- Si5C3 (I-42m), neutral Si vacancy (3-fold site), 40-atom simulation cell: DD-RSH-CAM (remark: doubtful: a label or description may not fit the structure that was computed) calculated widest gap near the Fermi level 0.683 eV, calculated gap between filled and empty levels 0.410 eV
- RbBeI3 (C2/m), I-site Se (3-fold site), sublattice concentration 1/18: hybrid DFT (HSE06) calculated widest gap near the Fermi level 3.027 eV, calculated gap between filled and empty levels 1.702 eV, net spin moment of the cell 1 μB, largest spin moment on one atom 0.434 μB
- ordered ZnS0.25Te0.75 (P1), neutral Te vacancy (site 1 of 3), 32-atom simulation cell: HISS calculated widest gap near the Fermi level 2.149 eV, calculated gap between filled and empty levels 2.149 eV
- Ga8Te3Se4S (P1), Bi substituting for Te (site 1 of 3), 1 in 6: HSE06+D3(BJ) calculated widest gap near the Fermi level 0.885 eV, calculated gap between filled and empty levels 0.000 eV
- ordered Cd0.125Zn0.875Se0.125Te0.875 (P1): LC-ωPBE calculated widest gap near the Fermi level 6.263 eV, calculated gap between filled and empty levels 6.263 eV
- ordered Cd0.5Zn0.5Se0.5Te0.5 (Cc), Zn-site Cu, sublattice concentration 1/8: hybrid DFT (HSE06) (remark: doubtful: the k-mesh, or the interpolation on it, may be too coarse) calculated widest gap near the Fermi level 1.442 eV
- MgIn2SnAs4 (I-42m), In-site Ge, sublattice concentration 1/10: hybrid DFT (HSE06) calculated widest gap near the Fermi level 0.698 eV, calculated gap between filled and empty levels 0.000 eV
- Ca2Rh3AgO8 (R3m), neutral O vacancy (next to 1 Ca, 3 O and 3 Rh), 56-atom simulation cell: DFT (r2SCAN) calculated widest gap near the Fermi level 0.616 eV, calculated gap between filled and empty levels 0.216 eV
- chalcopyrite cadmium silicon phosphide, Cd-site Be, sublattice concentration 1/8: hybrid DFT (HSE06) calculated widest gap near the Fermi level 1.869 eV, calculated gap between filled and empty levels 1.869 eV [lab value: undoped CdSiP2 (I-42d): band gap 2.25 eV]
- BeZnSi2P4 (I-4), Zn-site Ga, sublattice concentration 1/4: hybrid DFT (HSE06) calculated widest gap near the Fermi level 1.843 eV, calculated gap between filled and empty levels 0.000 eV
- 8H polytype of cadmium(II) iodide (P3m1): DFT (r2SCAN) calculated widest gap near the Fermi level 2.734 eV, calculated gap between filled and empty levels 2.734 eV [lab value: CdI2 (P63mc): band gap 3.2 eV (an indirect gap, at an unstated temperature, by optical absorption, on a single crystal)]
- MgCd4ZnS6 (Pm), neutral Cd vacancy (site 2 of 4), 24-atom simulation cell: hybrid DFT (HSE06) calculated widest gap near the Fermi level 1.829 eV, calculated gap between filled and empty levels 0.000 eV, net spin moment of the cell 2 μB, largest spin moment on one atom 0.336 μB
- sodium hexatitanate (P-1), Ti-site Ta (site 2 of 3), sublattice concentration 1/12: DFT (r2SCAN) calculated widest gap near the Fermi level 3.442 eV, calculated gap between filled and empty levels 0.000 eV [lab value: undoped Na2Ti6O13 (C2/m): band gap 3.5 eV (powder)]
- Cs2IrOCl5 (Cmcm), N substituting for O, 1 in 4: DFT (LDA) (remark: doubtful: the moment doesn't fit the electron count, so bands are partly filled on this k-mesh) calculated widest gap near the Fermi level 0.696 eV, calculated gap between filled and empty levels 0.032 eV
- HfZrPtS6 (P3m1), S-site As (site 5 of 6), sublattice concentration 1/24: HISS calculated widest gap near the Fermi level 0.735 eV, calculated gap between filled and empty levels 0.735 eV, net spin moment of the cell 1 μB, largest spin moment on one atom 0.236 μB
- CaBi2O6 (P-31m), Ca-site La, sublattice concentration 1/6: DFT (PBEsol) (remark: doubtful: two programs disagree under PBEsol) calculated widest gap near the Fermi level 1.079 eV
- InGaBAs3 (P1), Ga-site Cd (site 2 of 2), sublattice concentration 1/4: hybrid DFT (HSE06) calculated widest gap near the Fermi level 0.329 eV, calculated gap between filled and empty levels 0.000 eV
- Bi2Si3O9 (P63/m): r2SCAN+rVV10 calculated widest gap near the Fermi level 4.211 eV, calculated gap between filled and empty levels 4.211 eV
- Mg2Mo3O8 (P63mc): DFT (r2SCAN) (remark: doubtful: this method may have relaxed the cell to another structure than the given one) calculated widest gap near the Fermi level 1.043 eV, calculated gap between filled and empty levels 1.043 eV
- La4N2Se3 (C2/c): hybrid DFT (HSE06) calculated widest gap near the Fermi level 2.398 eV, calculated gap between filled and empty levels 2.398 eV
- ordered Sn1.5Si1.5N4 (C2), neutral Sn vacancy (site 2 of 2), 28-atom simulation cell: DFT (LDA) (remark: doubtful) calculated widest gap near the Fermi level 0.797 eV
- ZrSnPtSe6 (P3m1), Pt-site Ga, sublattice concentration 1/4: HSE06+D3(BJ) calculated widest gap near the Fermi level 0.202 eV, calculated gap between filled and empty levels 0.000 eV
- Ge3PO4F3 (P1), neutral native F interstitial, 33-atom simulation cell: hybrid DFT (HSE06) calculated widest gap near the Fermi level 2.203 eV, calculated gap between filled and empty levels 2.203 eV, net spin moment of the cell 1 μB, largest spin moment on one atom 0.211 μB
- cubic potassium tantalum oxide, K-site Cs, 14.3% Cs doping: hybrid DFT (HSE06) calculated widest gap near the Fermi level 3.465 eV, calculated gap between filled and empty levels 3.465 eV [lab value: undoped KTaO3 (perovskite, Pm-3m): band gap 3.6 eV]